Calculated properties

optB86b-vdW gives MgSc$_{2}$Au$_{2}$(100) surface [P4/mbm] (19.1 Å thick film) (remark: doubtful: the cells may differ in a second way, such as a distortion that only some of them made, so their differences needn't come from the stated change) a density of states within about 0.2 eV of the Fermi energy of 0.787 states/eV per atom.

r2SCAN meta-GGA gives KZnP [P6$_{3}$/mmc] a theoretical energy band gap of 1.4 eV.

Stillinger-Weber (force field) gives ordered Hg$_{0.5}$Zn$_{0.5}$S(010) surface [Pmc2$_{1}$] (6.9 Å thick film) a surface formation energy of 0.6 J/m2.

HSEsol gives CaAuBiSe$_{3}$(010) surface [P2$_{1}$/m] (8.1 Å thick film) a theoretical energy band gap of 1.8 eV.

EAM (force field) gives Co$_{5}$NiCu$_{10}$ [Amm2] a Voigt–Reuss–Hill shear modulus of 60.72 GPa, a Hill-averaged Young's modulus of 157.4 GPa, a maximum phonon frequency at Γ (simulation cell) of 295.9 cm^-1, an energy relative to the composition-weighted average of Ni$_{3}$Cu$_{5}$ and Co$_{3}$Cu$_{5}$ in their Fmmm forms of 0.165 meV atom⁻¹, a Poisson's ratio from the Hill-averaged bulk and shear moduli of 0.296 and a v$_{L}$ (polycrystal) of 4.852 km/s.

HSE06 hybrid DFT predicts that a (11$\bar{2}$0)-oriented slab of Pt$_{2}$NiAg (with a thickness of about 8 Å) (remark: doubtful) has a work function φ of 4.5 eV.

r2SCAN meta-GGA gives the Zr$_{Ta}$ defect (next to 3 Nb and 5 W) in ordered Ta$_{0.75}$Nb$_{0.25}$W$_{2}$ [P3m1] (1-in-12 replacement) a density of states within about 0.4 eV of the Fermi energy of 0.511 states/eV per atom.

MS-PBEl gives Cr2CoIrC [C2/m] (remark: doubtful: it includes the strain energy of another functional's geometry) a formation energy from the elements of 0.1 eV/atom.

r2SCAN meta-GGA gives the Co$_{Cu}$ defect in rhombohedral beta-CuCNS (25% Co substitution) a cell parameter a of 3.740 Å, a unit-cell parameter c of 16.52 Å, a d$_{avg}$ (doped site to nearest atom) of 1.888 Å and an atomic volume change ΔΩ/Ω$_{0}$ of -1.574 %.

vdW-DF-cx gives Cu substituting for Zn in LaPt4Zn [Cmmm] (1 in 6) a density of states within about 0.4 eV of the Fermi energy of 0.451 states/eV per atom.

r2SCAN+rVV10 gives a neutral Co-on-Mn antisite in MnCo2Sn [P4/mmm] (32-atom cell, from the pure elements) (remark: doubtful: it includes the strain energy of another functional's geometry) a defect formation enthalpy ΔH$_{f}$ of 0.4 eV.

r2SCAN meta-GGA predicts that a (001)-oriented slab of MgY$_{2}$Se$_{3}$ (thickness: approx. 9 Å, indexing: ordered cell) has a work function φ of 2.1 eV.

PBEsol+D3(BJ) gives a sheet of InGeS3 [P-31m] (2 layers) a theoretical E$_{g}$^dir of 1.780 eV.

HSE06 hybrid DFT gives the Au$_{Pd}$ defect (site 3 of 4) in WPd$_{9}$Zn$_{2}$ [P4/mmm] (11.1% Au substitution) a density of states within about 0.4 eV of the Fermi energy of 0.288 states/eV per atom.

r2SCAN+D3(BJ) gives a 2D slab of ordered Hf$_{0.25}$Zr$_{0.75}$S$_{2}$ [R$\bar{3}$m] (3 monolayers) a cleavage energy of 0.3 J/m2.

r2SCAN+rVV10 gives the (110) surface of Ni2B [Fm-3m] (8.5 Å film) a density of states within about 0.2 eV of the Fermi energy of 0.428 states/eV per atom.

PET-OMat-S (machine-learned potential) predicts that LiIrF$_{6}$ [R$\bar{3}$] has a volume per atom of 14 Å3/atom. As measured, it has a volume of 12.60 Å³/atom (diffraction).

PET-OMat-S (machine-learned potential) gives a neutral Au vacancy (12-fold site) in SrAu3Sn2 [P-1] (24-atom cell, from the pure elements) a defect formation enthalpy ΔH$_{f}$ of 0.3 eV.

vdW-DF-cx predicts that the v$_{V}$[0] defect (site 2 of 3) in KV$_{5}$S$_{8}$ [C2/m] (supercell of 28 atoms) has a density of states within about 0.4 eV of the Fermi energy of 0.584 states/eV per atom, a degree of spin polarisation around E$_{F}$ of 4.78 %, a total spin moment per cell of 2.188 μ_B and a maximum local spin moment of 0.882 μ_B.

MACE-MPA-0 (machine-learned potential) gives TiAuCuIn [F-43m] a lowest ω$_{opt}$(Γ) (< 0 if imaginary) of 91.57 cm^-1.

DFT-LDA gives ordered BeHg$_{0.5}$Zn$_{1.5}$S$_{3}$(100) surface [C2] (16.7 Å thick film) an electron affinity of 4.1 eV.

r2SCAN meta-GGA gives the Li$_{Ni}$ defect in NbFeIrNi [Pmmm] (1-in-8 replacement) a cell parameter a of 3.759 Å, a unit-cell parameter b of 3.787 Å, a unit-cell parameter c of 3.775 Å, an average distance from the dopant site to its 12 nearest neighbors of 2.686 Å and an atomic volume change ΔΩ/Ω$_{0}$ of 0.300 %.

r2SCAN meta-GGA gives the Mo$_{Se}$[0] defect (site 2 of 2) in ordered W$_{0.75}$Mo$_{0.25}$SSe$_{0.5}$Te$_{0.5}$ [P3m1] (supercell of 36 atoms) (remark: doubtful: the moment doesn't fit the electron count, so bands are partly filled on this k-mesh) a total spin moment per cell of 1.695 μ_B and a maximum local spin moment of 1.522 μ_B.

HISS predicts that V$_{4}$O$_{2}$H$_{7}$F [P1] (remark: doubtful) has a hole conductivity effective mass (directional harmonic mean) of 2.094 m0.